First-principles data

1. MoNbSe$_2$Te$_2$ (No. 156), molybdenum-site iron (Fe$_{\mathrm{Mo}}$), 1-in-4 replacement: rev-vdW-DF2 substitution energy 1.6 eV
2. ordered Zr$_{0.5}$Ti$_{0.5}$SnS$_4$ (No. 3), sheet, 2 ML: PBE+D3(BJ) average nearest-neighbor distance ⟨d$_{NN}$⟩ 2.473 Å, geometric thickness (center to center of the outermost atoms) 8.748 Å, mean interlayer distance 5.770 Å
3. 1T-PtSe$_2$, selenium-site sulfur (S$_{\mathrm{Se}}$), 1-in-18 replacement: GFN1-xTB (tight binding) DOS near E$_F$ (about ±0.4 eV) 0.329 states/eV per atom
4. AuIn2 (P4/nmm): PET-OMat-S (machine-learned potential) (remark: doubtful: it relaxed to a cell whose proportions differ from the given one's by over 8%) atomic volume 24 Å^3/atom; vs experiment: AuIn2 (Fm-3m): volume 22.91 Å³/atom (diffraction)
5. ordered Mg$_{0.5}$Hg$_{0.5}$S (No. 115), neutral magnesium self-interstitial (Mg$_{\mathrm{i}}$), supercell size: 32 atoms, reference: pure elements: PBE+D3(BJ) (remark: doubtful: it includes the strain energy of another functional's geometry) energy of formation 0.0 eV
6. Sb$_2$SeTe$_2$ (No. 160), sheet, 2 ML: HSE06 hybrid DFT theoretical bandgap energy 0.6 eV; vs experiment: bulk Sb2SeTe2 (R-3m): band gap 0.34 eV (296 K, optical transmission)
7. ZrS2 (P21/c), (010) surface, 12.7 Å film: DFT (PBEsol) surface energy 1.1 J/m²
8. BiP$_3$Pt$_2$ (No. 4): DFT (PBEsol) E$_f$ -0.5 eV/atom